DFT results

| compound | space group | system | method | remark | result | observed |
|---|---|---|---|---|---|---|
| hexagonal Hf2Ti2Al3 | P6/mmm | +3% uniaxial strain along [1-100] | SevenNet-l3i5 (machine-learned potential) | - | energy difference ΔE with respect to the unstrained lattice 7.275 meV/atom; uniaxial stress (tension positive) 4.206 GPa | - |
| orthorhombic Al2NP | Pmn21 | - | PBEsol | - | Debye temperature derived from elastic moduli 584.3 K | - |
| rhombohedral Zr4N3 | R3m | +1.6% biaxial strain in the (0001) plane | LDA | - | cell volume per atom 13.5 Å3/atom | - |
| Ta5Cr2 | C2/m | on the lattice of Ta5Mo2 | MACE-MPA-0 (machine-learned potential) | - | bulk modulus B0 161 GPa | - |
| trigonal Au4Ga4Se7Te | P3m1 | on the lattice of In4Ga4Se7Te | TM | - | mean density of states in a window of roughly ±0.4 eV centred on EF 0.567 states/eV per atom | - |
| cubic Pd2Si (dipalladium silicide) | Fm-3m | - | vdW-DF3-opt1 | without LO-TO splitting | top zone-centre optical mode 318 cm⁻¹ | - |
| cubic HfNi4Li | F-43m | - | PBEsol | - | mean density of states in a window of roughly ±0.2 eV centred on EF 0.862 states/eV per atom; G_VRH 82.05 GPa; Young's modulus (Voigt–Reuss–Hill average) 212.0 GPa; elastic stiffness constant C11 257.1 GPa; elastic stiffness constant C12 126.5 GPa; elastic stiffness constant C44 95.58 GPa | - |
| HfZr6In | Cmmm | P4/mmm order | r²SCAN | - | mean density of states in a window of roughly ±0.4 eV centred on EF 1.144 states/eV per atom | - |
| YCuP2Se6 | P-31c | - | HSE06+D3(BJ) | - | computed Eg 1.82 eV | - |
| MnPt9Au2 | P4/mmm | -0.75% biaxial strain in the (100) plane | r²SCAN | doubtful: the run may have ended in a false, metastable or unconverged electronic or spin state | mean density of states in a window of roughly ±0.4 eV centred on EF 0.982 states/eV per atom; spin polarization near the Fermi level -0.63 %; largest local spin magnetic moment μ_spin 0.615 μB | - |
| PtMo2Si2 | C2/m | - | r²SCAN | - | crystallographic density Dx 10.11 g/cm3; mean NN distance 2.422 Å; lattice parameter a 9.811 Å; unit-cell parameter b 3.901 Å; c-axis length 8.668 Å; cell angle beta (conventional cell) 118.6 deg | - |
| monoclinic Co3Au3Sn2 | Pm | -2% uniaxial strain along [010] | PBEsol | - | mean density of states in a window of roughly ±0.4 eV centred on EF 1.010 states/eV per atom; largest local spin magnetic moment μ_spin 1.139 μB; energy difference ΔE with respect to the unstrained lattice 1.507 meV/atom; uniaxial stress (tension positive) -1.413 GPa | - |
| triclinic C14H12O8S4 | P-1 | - | r2SCAN+D3(BJ) | - | lattice parameter a 6.854 Å; unit-cell parameter b 7.762 Å; c-axis length 8.378 Å; crystallographic density Dx 1.724 g/cm3; mean NN distance 1.249 Å; shortest bond length from H to its first coordination sphere 1.086 Å | a = 6.867, b = 7.878, c = 8.434 Å (single crystal, 100 K, single-crystal X-ray diffraction, on the paper's own axes) |
| monoclinic TiNb4 | C2/m | - | r2SCAN+rVV10 | - | cell volume per atom 17.7 Å3/atom | - |
| orthorhombic Hg2Cd3Se4Te | Imm2 | - | AK13 | - | CBM effective mass 0.12 mₑ | - |
| CoSbTe | Pmn21 | - | MACE-MPA-0 (machine-learned potential) | - | G_VRH 57.31 GPa; Young's modulus (Voigt–Reuss–Hill average) 143.5 GPa; ν (Hill average) 0.252; longitudinal wave velocity of the polycrystalline aggregate 4.636 km s⁻¹; vt (polycrystal) 2.668 km s⁻¹; Debye temperature derived from elastic moduli 318.7 K | - |